Calculated properties

Formula & Space group & System & Theory & Average volume per atom [Å^3/atom] & observed \\
\hline
K$_{2}$GeAs$_{2}$ & #72 & - & r²SCAN & 30.9 & volume = 30.58 Å³/atom (diffraction) \\
ordered AlP$_{0.4}$As$_{0.6}$ & #5 & - & SevenNet-0 (machine-learned potential) & 22.4 & - \\
Y$_{3}$Pt$_{2}$Ga & #123 & - & mBEEF & 21.8 & - \\
Mg2STe & P3m1 & at 1 GPa & PET-OMAD-S (machine-learned potential) & 26.9 & - \\
SnPbSeTe & #129 & - & rVV10 & 32.1 & - \\
ZrSe$_{2}$ & #166 & - & rVV10 & 26.3 & - \\
CO$_{2}$ & #167 & - & HSE06+D3(BJ) & 15.5 & CO2 (Pa-3): volume = 14.82 Å³/atom (150 K, diffraction) \\
B$_{5}$N$_{2}$P$_{2}$As & #160 & - & GGA-PBEsol & 9.7 & - \\
Al$_{3}$N$_{2}$P & #119 & - & r²SCAN & 13.2 & - \\
ZnGa2S2Te2 & P1 & - & PBEsol+U & 24.9 & - \\
In$_{2}$ZrCl$_{6}$ & #164 & - & TM & 26.4 & - \\
alpha-Ti & - & uniaxial strain ∥ [0001]: -2% & GGA-PBEsol & 16.6 & unstrained Ti (P63/mmc): volume = 17.66 Å³/atom (diffraction) \\